crystal & symmetry & system & theory & mean atomic volume [Å3/atom] & experiment \\
\hline
Ga3PAsSb & P3m1, No. 156 & - & MACE-MPA-0 (machine-learned potential) & 24.7 & - \\
rocksalt lead monotelluride & - & +1% (001) biaxial strain & WC & 33.9 & unstrained PbTe (Fm-3m): volume = 33.61 Å³/atom (298 K, diffraction) \\
HfSnSi2O8 & Pmmm, No. 47 & - & MACE-MPA-0 (machine-learned potential) & 10.5 & - \\
rhombohedral dibismuth triselenide & - & - & vdW-DF-C09 & 28.6 & volume = 28.38 Å³/atom (diffraction) \\
ordered Ge1.5Sn1.5N4 & P-6, No. 174 & external pressure of 10 GPa & PBE & 13.4 & - \\
HfSnO4 & P2/c, No. 13 & -3.6% (010) biaxial strain & PBE & 13.8 & - \\
Mg2LaTe3F & P-6m2, No. 187 & - & PET-MAD-S 1.6 (machine-learned potential) & 25.5 & - \\
CoB (cobalt monoboride) & Pnma, No. 62 & -2.4% uniaxial strain parallel to [100] & SevenNet-l3i5 (machine-learned potential) & 7.7 & unstrained CoB (Pnma): volume = 7.86 Å³/atom (diffraction) \\